First-principles data

We ran DFT (PBE) on Pb₄V₂O₂₁Se₆ [Fdd2] and found that its lattice constant a is 12.353 angstrom, its b-axis lattice constant is 26.101 angstrom and its c is 13.601 angstrom. Measurements on it find a = 12.215, b = 25.029, c = 13.015 Å (296 K, diffraction, on the paper's own axes).
We ran vdW-DF3-opt2 on Zr2Co [I4/mcm] and found that its net magnetization is 0.00 Bohr magnetons per atom.
We ran r2SCAN+rVV10 on LiCuVO4 [Imma] and found that its V/N is 10.0 Å³/atom. Experimentally, it has a volume of 10.26 Å³/atom (diffraction).
We ran hybrid DFT (HSE06) on BaTi₄O₉ (barium tetratitanate) [Pmmn] and found that its computed smallest valence-to-conduction band separation at the same k-point is 4.74 eV.
We ran G₀W₀@HSE06 on tetragonal magnesium hydride (on the r2SCAN structure) and found that its computed smallest valence-to-conduction band separation at the same k-point is 7.46 eV.
When U₃Si (triuranium silicide) [I4/mcm] is calculated with vdW-DF3-opt2, the local spin moment on U is 0.00 μ_B.
When AgTlTe₂ [I4̄m2] is calculated with r2SCANh, the computed Eg is 0.00 eV. Experimentally, AgTlTe2 (phase not stated) has a band gap of 0.6 eV.
We ran AM05 on A15 AuNb₃ and found that its longitudinal sound velocity is 5.09 km/s, its vT is 2.50 km/s and its Debye temp. is 316 K. When AuNb3 (Pm-3n) is measured, the Debye temperature is 280 K (A15, calorimetric).
When stibnite antimony trisulfide is calculated with BEEF-vdW, the ΔHf is -0.28 eV atom⁻¹. Experimentally, it has a formation enthalpy of -151.7 kJ/mol (298 K, EMF of concentration cells).
When V₄Ba₃O₁₃ [C2/c] is calculated with B3LYP (remark: it relaxed far from the starting structure), the computed smallest valence-to-conduction band separation at the same k-point is 4.91 eV.
We ran r2SCAN+rVV10 on CaF2 [Fm-3m] and found that its polycrystalline shear modulus G is 45.3 GPa, its E (polycrystalline average) is 117 GPa, its isotropic transverse contraction ratio is 0.290, its C11 is 176 GPa, its C12 is 51.5 GPa and its C13 is 51.5 GPa. Experiment gives it a shear modulus of 42.74 GPa (fluorite, 298 K, Hill average of single-crystal constants, pulse ultrasonic), a Young's modulus of 96 GPa, a Poisson's ratio of 0.29 (fluorite), a C11 of 164 GPa (fluorite, single crystal) and a C12 of 46.8 GPa.
We ran DFT (r2SCAN) on Fe₂As (diiron arsenide) [P4/nmm] and found that its ΔHf is -0.03 eV atom⁻¹.